HSEsol run on Pb4SnSe2Te3 in Cm, (010) surface, 6.7 Å film finished: valence band maximum below the vacuum level = 4.83 eV
PBEsol run on Sc3Mo4 in I4/mmm, no. 139 finished: stiffness matrix element C33 = 146.4 GPa, stiffness matrix element C44 = 48.73 GPa, Poisson's ratio (Voigt–Reuss–Hill average) = 0.278, longitudinal wave speed cL in a polycrystal = 5.352 km/s, transverse acoustic velocity vT in polycrystalline form = 2.969 km/s, elastic Debye temperature θD = 375.0 K
PET-OMat-S (machine-learned potential) run on VNi in P4/nmm, no. 129, neutral Vac_Ni, 32-site supercell, μ_Ni at the Ni-rich limit finished: E_form = 1.67 eV
rVV10 run on LiSn2BiSe4 in P2/m, no. 10, Hf_Bi, sublattice concentration 1/4 (remark: doubtful: it includes the strain energy of another functional's geometry) finished: ΔE_sub = -1.73 eV
PBEsol run on Fe4Ni3(11-20) slab in R3m, no. 160, 4.9 Å thick finished: WF = 4.35 eV
B3LYP run on ilmenite-type CaSnO3, S_O, sublattice concentration 1/24 finished: calculated largest gap near EF = 4.426 eV, calculated electronic gap between occupied and empty levels = 4.426 eV; vs expt.: undoped CaSnO3 (R-3): band gap 4.4 eV (powder, optical absorption)
r²SCAN run on Ag6TaNbTe8 in P-4m2, no. 115, Ni_Ag (site 1 of 3), sublattice concentration 1/12 finished: net magnetic moment of the simulation cell (spin only) = 1 μB, largest single-site spin moment (m_max) = 0.592 μB
r²SCAN+D3(BJ) run on Sn3S4Se2, 2D form (remark: doubtful) finished: valence band maximum below the vacuum level = 6.66 eV
vdW-DF run on Ge2Si7C in R3m finished: DOS within ~0.2 eV of EF = 0.046 states/eV per atom
r²SCAN run on FrCoF3 in P63/mmc, no. 194, Fe_Co, sublattice concentration 1/6 (remark: doubtful: the run may have ended in a false, metastable or unconverged electronic or spin state) finished: largest single-site spin moment (m_max) = 3.892 μB
PBEsol run on Ta3W2Mo in P2/m, (100) surface, 11.2 Å film finished: E_surf = 3.54 J m-2
r²SCAN run on LaRu2GeP(100) slab in I4mm, no. 107, 8.3 Å thick finished: WF = 4.02 eV
r²SCAN+D3(BJ) run on Mg2Zr2Zn(101) slab in I4/mmm, no. 139, 9.3 Å thick finished: DOS within ~0.2 eV of EF = 0.893 states/eV per atom
PBEsol run on Sr2Ag3ZnAl4 in C222, no. 21, In_Ag (4-fold site), sublattice concentration 1/9 finished: DOS within ~0.4 eV of EF = 0.452 states/eV per atom
AM05 run on Ta2CN in P-6m2, S substituting for C, 1 in 8 finished: DOS within ~0.4 eV of EF = 0.445 states/eV per atom
rVV10 run on 2H-MoTe2 in P63/mmc, Hf substituting for Mo, 1 in 8 finished: ΔE_sub = -0.62 eV